First-principles data

HSE06 gives the (001) surface of rock-salt SnSe [Fm-3m] (11.9 Å film) a calculated minimum direct energy gap of 0.607 eV. Experiment gives bulk SnSe (orthorhombic, Pnma) a smallest direct gap of 1.2 eV (300 K).

PBEsol gives MgCdZn₂O₄ [#156] a calculated minimum direct energy gap of 0.402 eV.

PBEsol gives the (100) surface plane of zirconium orthogermanate (ZrGeO₄) [#119] (film thickness 7.7 Å) a calculated minimum direct energy gap of 2.934 eV.

PBEsol gives Al₆P₄SbAs(010) [#8] (film thickness 11.9 Å) a calculated minimum direct energy gap of 1.053 eV.

PBEsol predicts that InBP₂(112̄0) [#156] (film thickness 3.6 Å) has a calculated minimum direct energy gap of 0.834 eV.

PBEsol gives InAgTe₂(100) [#113] (film thickness 11.0 Å) a calculated minimum direct energy gap of 0.430 eV. Experimentally, bulk InAgTe2 (I-42d) has a smallest direct gap of 1.12 eV (300 K, absorption).

HSE06@PBE gives the (110) surface of Ba2AgSb [Fm-3m] (14.8 Å film) a calculated minimum direct energy gap of 0.769 eV.

rSCAN predicts that the (100) surface of tetragonal ZrOS [P4/nmm] (3.6 Å film) has a calculated minimum direct energy gap of 2.588 eV.

PBE+D3(BJ) predicts that a 2D slab of Mo₂S₃Se [#8] (2 ML) has a calculated minimum direct energy gap of 1.305 eV.

MS2 gives hafnium(IV) oxide (HfO₂) [#137] a calculated minimum direct energy gap of 4.978 eV. Experimentally, HfO2 (phase not stated) has a smallest direct gap of 5.9 eV.

r2SCAN predicts that the (001) surface of CaMoO4 [I41/a] (5.5 Å film) has a calculated minimum direct energy gap of 4.085 eV. Experimentally, bulk CaMoO4 (tetragonal scheelite, I41/a) has a band gap of 3.79 eV (powder, UV-vis diffuse reflectance).

PBE gives β-NaFeO2-type zinc germanium dinitride(100) (film thickness 13.8 Å) a calculated minimum direct energy gap of 0.947 eV. Experiment gives bulk ZnGeN2 (beta-NaFeO2-type orthorhombic, Pna21) a band gap of 3.4 eV (powder, UV-vis diffuse reflectance).

PBE0@PBE predicts that a sheet of AlSe [C2/m] (4 layers) has a calculated minimum direct energy gap of 3.558 eV.

HSE06@PBE predicts that anatase-type zirconium(IV) oxide(001) [#141] (film thickness 8.0 Å) has a calculated minimum direct energy gap of 5.413 eV. In experiments on bulk ZrO2 (monoclinic, P21/c), the smallest direct gap is 5.3 eV (electron energy loss spectroscopy).

LDA predicts that the (110) surface plane of gallium(III) antimonide (GaSb) (film thickness 17.1 Å) has a calculated minimum direct energy gap of 0.547 eV. In the lab, bulk GaSb (sphalerite, F-43m) shows a band gap of 0.72 eV (at Γ).

r2SCAN+D4 predicts that a 2D slab of dibismuth tritelluride (Bi₂Te₃) [#166] (layer count 1) has a calculated minimum direct energy gap of 1.528 eV. Experimentally, bulk Bi2Te3 (R-3m) has a smallest direct gap of 0.18 eV.

PBEsol gives the (11-20) surface of HgZnSeTe [P3m1] (10.8 Å film) a calculated minimum direct energy gap of 0.821 eV.

LDA gives Ca₂PI(112̄0) [#166] (film thickness 17.2 Å) a calculated minimum direct energy gap of 1.376 eV.

LDA predicts that AlGaMgO₄(112̄0) [#160] (film thickness 4.7 Å) has a calculated minimum direct energy gap of 2.746 eV.

LDA gives LiBaBi(101̄0) [#189] (film thickness 7.3 Å) a calculated minimum direct energy gap of 0.424 eV.

PBE0@PBE predicts that BaNCSCl(010) [#11] (film thickness 4.6 Å) has a calculated minimum direct energy gap of 6.083 eV.

HSE06 predicts that GaAl₄As₃Sb₂(112̄0) [#160] (film thickness 6.2 Å) has a calculated minimum direct energy gap of 0.807 eV.

PBE0@PBE gives the (100) surface plane of sodium aurate (NaAuO₂) [#12] (film thickness 8.9 Å) a calculated minimum direct energy gap of 3.832 eV.

r2SCAN+D4 gives a 2D slab of BiAlS₃ [#156] (layer count 1) a calculated minimum direct energy gap of 2.355 eV.